Formula & Space group & System & Theory & Remark & Result & experimental value \\
\hline
GeO8SrV2 & C2/m & - & HSEsol & - & computed E_g^dir 5.030 eV & - \\
ZnCN2 (zinc cyanamide) & R-3m & neutral Zn vacancy, periodic cell with 32 atoms & HSE & doubtful: the run may have ended in a false, metastable or unconverged electronic or spin state & computed widest band gap in the vicinity of the Fermi level 3.253 eV; computed energy of the lowest unoccupied state relative to the highest occupied state 0.000 eV & undoped ZnCN2 (I-42d): band gap 4.32 eV (indirect gap) \\
Sm3YRh4 & Im-3m & - & LDA & doubtful: it includes the strain energy of another functional's geometry & mixing energy relative to SmRh and YRh in the Pm-3m structure 15.57 meV atom⁻¹ & - \\
AlNi2P (010) & P21/c & d_slab = 13.6 Å & HISS & - & DOS within ~0.2 eV of E_F 0.245 states/eV per atom & - \\
Pt2Ti (010) & Immm & d_slab = 5.7 Å & r²SCAN & - & ⟨d_NN⟩ 2.667 Å; film thickness t from the outermost nuclear positions 3.660 Å; closest atom–atom distance 2.619 Å & - \\
La2MoO6 & I41/acd & Se-on-O substitution (4-fold site), substitution level 1/24 & HSE & - & computed widest band gap in the vicinity of the Fermi level 2.590 eV; computed energy of the lowest unoccupied state relative to the highest occupied state 2.590 eV & La2MoO6 (I41/acd): optical gap 3.65 eV (at an unstated temperature, by reflection spectroscopy, on a powder) \\
Zn6S2SeTe3 & Cm & - & OFR2 & - & CBM effective mass 0.14 m₀ & - \\
6R-tantalum diselenide & R3m & Co-on-Ta substitution (site 2 of 2), substitution level 1/8 & r2SCAN+rVV10 & - & DOS within ~0.4 eV of E_F 0.359 states/eV per atom & - \\
BNZr2 (001) & Cmcm & d_slab = 4.8 Å & r²SCAN & - & electron work function 3.3 eV & - \\
AlLa2Pd6 (0001) & R-3m & d_slab = 11.6 Å & MACE-MPA-0 (machine-learned potential) & - & E_surf 0.8 J m-2 & - \\
CuB2C8N8 (copper(II) tetracyanoborate) & - & P-on-N substitution (site 1 of 3) in a sheet, substitution level 1/8 & HSE12 & doubtful & E_vac − E_CBM 3.4 eV & - \\
Al4C6Ti3 & R-3m & O-on-C substitution (next to 3 Al and 3 Ti), 16.7% O-doped & GGA-PBEsol & doubtful: the average over energy may be far from the value at the Fermi level itself, and can even change the other way & DOS within ~0.4 eV of E_F 0.288 states/eV per atom & - \\
Al4As3GaP2 & R3m & neutral P on the As site (site 2 of 3), 70-site supercell, all Δμ = 0 relative to the elemental phases & HSE & doubtful: it includes the strain energy of another functional's geometry & defect formation energy -0.2 eV & - \\
Ru2CoNi2Al5 & P4mm & (110) surface, 6.2 Å film & r²SCAN & - & electron work function 4.9 eV & - \\
As3Ir4La2Sb & P-4m2 & - & r²SCAN & - & lattice parameter a 4.311 Å; c-axis length 10.47 Å & - \\
Cd3SeTe2 (010) & Cc & d_slab = 6.7 Å & GGA-PBEsol & - & E_surf 0.3 J m-2 & - \\